Calculated properties

Crystal & Symmetry & System & Method & Remark & Result & expt. \\
\hline
orthorhombic Mn3FeRu2Ni3Ga3 & Imm2, orthorhombic & - & PET-OMat-S (machine-learned potential) & - & transverse speed of sound in a polycrystal 2.925 km/s; elastic Debye temperature 418.8 K & - \\
Hf2Zr2Se3S2Te3 & Pm & - & optPBE-vdW & - & energy of formation -1.27 eV/atom & - \\
tetragonal FeCd3Se4 & P-42m, tetragonal & - & PBEsol & - & density 5.602 g/cm³; mean distance to the nearest neighbour 2.492 Å; lattice constant a 5.950 Å; lattice constant c 5.936 Å; mean distance from the Fe site to its 4 nearest neighbours 2.407 Å & - \\
Cd3Sn2Te5 & C2/m & - & PET-OMAD-S (machine-learned potential) & without LO-TO splitting & top optical phonon 123 cm-1 & - \\
cubic MnAl4 & Im-3m, cubic & keeping the MnGa4 lattice & LDA & - & density of states within about 0.4 eV of the Fermi level 0.646 states/eV per atom; largest spin moment on one atom 0.625 μB & - \\
Bi3SbTe4S2 & Pm & - & HSE06+D3(BJ) & - & volume 29.0 Å³/atom & - \\
stannite Cu2CdSnTe4 & - & - & MACE-MPA-0 (machine-learned potential) & without LO-TO splitting & top optical phonon 173 cm-1 & highest zone-centre phonon 196 cm⁻¹ (powder, Raman) \\
tetragonal V4WCr & P4/mmm, tetragonal & - & HSE06 & - & computed band gap 0.00 eV & - \\
CdZn3O4 & R3m & - & PBEsol & - & lowest optical phonon at the zone centre (negative if imaginary) 40.74 cm⁻¹ & - \\
rhombohedral YGaN2 & R3m, rhombohedral & - & PET-OMat-S (machine-learned potential) & - & volume 15.1 Å³/atom & - \\
tetragonal TiZn & P4/nmm, tetragonal & - & r2SCAN & doubtful & density of states within about 0.2 eV of the Fermi level 0.820 states/eV per atom; mean Fermi velocity 2.755 10⁵ m/s & - \\
tetragonal Sc2HfCu & P4/mmm, tetragonal & -1% axial strain in the [001] direction & MACE-MPA-0 (machine-learned potential) & - & energy relative to the unstrained cell 0.479 meV/atom; uniaxial stress, positive in tension -0.823 GPa & - \\
MgHg3S2Se2 & R3m & on the lattice of MgCd3S2Se2 & r2SCAN & - & lowest optical phonon at the zone centre (negative if imaginary) 16.64 cm⁻¹ & - \\
monoclinic In3BN2As2 & Cm, monoclinic & keeping the Ga3BN2As2 lattice & PBEsol & - & lowest optical phonon at the zone centre (negative if imaginary) -96.35 cm⁻¹ & - \\
Cs2PbBr4 & C2/m & -2% biaxial strain in the (010) plane & r2SCAN+rVV10 & - & volume 38.0 Å³/atom & - \\
CaLu2SnO6 & R3 & - & SevenNet-0 (machine-learned potential) & - & bulk modulus 136 GPa & - \\
trigonal ZrTiSnTe6 & P3m1, trigonal & - & rVV10 & - & volume 31.1 Å³/atom & - \\
C15 NbCr2 & Fd-3m, cubic & - & HSE06 & - & density of states within about 0.4 eV of the Fermi level 0.662 states/eV per atom & - \\
tetragonal perovskite SrRuO3 & I4/mcm, tetragonal & - & PBEsol & - & volume 11.9 Å³/atom & SrRuO3 (Pnma): volume 12.08 Å³/atom (diffraction) \\
orthorhombic Al3CuNi2 & Imma, orthorhombic & - & r2SCAN & - & longitudinal speed of sound in a polycrystal 6.770 km/s; transverse speed of sound in a polycrystal 3.818 km/s; elastic Debye temperature 523.5 K & - \\
rhombohedral CaNi2Al & R-3m, rhombohedral & - & PET-OMat-S (machine-learned potential) & - & volume 18.2 Å³/atom & - \\
triclinic BaPtTe6 & P-1, triclinic & - & SevenNet-l3i5 (machine-learned potential) & - & bulk modulus 9 GPa & - \\
tetragonal MgAg2SnS4 & P-42m, tetragonal & - & PET-OMat-S (machine-learned potential) & - & lowest optical phonon at the zone centre (negative if imaginary) 26.35 cm⁻¹ & - \\
orthorhombic AgAl3 & Pmmm, orthorhombic & keeping the NiAl3 lattice & LDA & without LO-TO splitting & top optical phonon 423 cm-1 & - \\
orthorhombic B3AlP3As & Amm2, orthorhombic & P = 1.5 GPa & HSE06 & without LO-TO splitting & top optical phonon 733 cm-1 & - \\
tetragonal Mn2AuGe & P4/mmm, tetragonal & - & HSE06 & - & volume 16.9 Å³/atom & - \\
Cu2MnTiS2Se2 & Fmm2 & - & r2SCANh & not the ground state & largest spin moment on one atom 4.415 μB & - \\
monoclinic RbFeTe2 & C2/c, monoclinic & - & HSE06 & - & energy of formation -0.68 eV/atom & - \\
trigonal Ga6N5As & P31m, trigonal & - & PBEsol & - & bulk modulus 155 GPa & - \\
monoclinic BaLi2SiTe3Se & Cm, monoclinic & - & rev-vdW-DF2 & - & energy of formation -1.00 eV/atom & - \\
Sc2OSeF2 & R-3m & - & HSE06 & - & computed smallest direct gap 2.946 eV & - \\
trigonal AcCuTeO6 & P312, trigonal & - & r2SCAN+rVV10 & doubtful & hole mass (harmonic mean over directions) 4.921 m_e & - \\